Computed values

PBEsol run on B2IrNiSr in I-4m2 finished: volume = 14.5 Å³/atom
r2SCAN+rVV10 run on MoN2Zn in P63mc finished: volume = 10.4 Å³/atom
PBEsol run on zinc-blende AlAs, (001) in-plane biaxial strain of -0.75% finished: volume = 22.7 Å³/atom [measured: unstrained AlAs (F-43m): volume = 22.67 Å³/atom (diffraction)]
PET-OMAD-S (machine-learned potential) run on NScSnTi in P-3m1 finished: volume = 15.2 Å³/atom
PBEsol run on GeS4SrZn in I-4 finished: volume = 23.2 Å³/atom
r2SCAN run on Cs2CaCd2S4 in C2/m finished: volume = 29.3 Å³/atom
LDA run on S2Se2TeTi in P-1, (100) in-plane biaxial strain of +1.2% finished: volume = 22.4 Å³/atom
PBEsol run on AgInNi2 in P4/mmm finished: volume = 14.1 Å³/atom
r2SCAN run on Al2Be2N3P3Si2 in P1 finished: volume = 12.7 Å³/atom
r2SCAN run on Al2LaNi2Sc in P-3m1 finished: volume = 19.0 Å³/atom
HISS run on Sr2CdIn3 in Cm finished: volume = 29.5 Å³/atom
PET-OMat-S (machine-learned potential) run on PbCdSSe in P63mc finished: volume = 33.1 Å³/atom
LDA run on Al3As4In in P-43m, pressure: 6 GPa finished: volume = 21.9 Å³/atom
r2SCAN run on SnSi2Ge3 in P3m1, -1% biaxial strain in the (0001) plane finished: volume = 23.3 Å³/atom
HISS run on CuIr2Sc3 in P4/mmm finished: volume = 16.8 Å³/atom
PBE0-1/3+SOC run on Ge3Li3Lu2Pt3Sc in Imm2 finished: volume = 15.9 Å³/atom
rev-vdW-DF2 run on AlTe in R-3m finished: volume = 31.4 Å³/atom
HSE06 run on V3Zn in Pm-3n finished: volume = 13.1 Å³/atom
PBEsol run on CoO2Pd delafossite, under uniaxial strain of -0.75% in the [1-100] direction finished: volume = 10.0 Å³/atom
r2SCAN run on AsSbSr4 in Cmcm finished: volume = 35.4 Å³/atom
PBEsol run on AgFeO6Sr2 in R-3 finished: volume = 12.0 Å³/atom
OFR2 run on Ir4La2NbTa3 in C222 finished: volume = 20.9 Å³/atom
r2SCAN run on Au2Cu2O4PbSn in C2 finished: volume = 15.9 Å³/atom
r2SCAN run on Ag2PtZn3 in P4/mmm finished: volume = 15.1 Å³/atom
vdW-DF2 run on As2Se3 in P-3m1, pressure: 4 GPa finished: volume = 24.6 Å³/atom [measured: As2Se3 (P21/c) at ambient pressure: volume = 25.93 Å³/atom (diffraction)]
LDA run on PdV in Pmma finished: volume = 13.3 Å³/atom
SevenNet-0 (machine-learned potential) run on Hf2N in P-3m1 finished: volume = 15.4 Å³/atom
PBEsol run on Al2YZn2 in I4/mmm finished: volume = 17.8 Å³/atom
r2SCAN run on Ni3In in Pm-3m, +2% uniaxial strain along [110] finished: volume = 12.7 Å³/atom
PBEsol run on AsBi4GaIn4 in R3m finished: volume = 34.7 Å³/atom
r2SCAN+D3(BJ) run on CsLiZnTe2 in I-4m2 finished: volume = 30.7 Å³/atom
r2SCAN run on Ca2Ge3Mn4Pb in Amm2 (remark: doubtful) finished: volume = 20.9 Å³/atom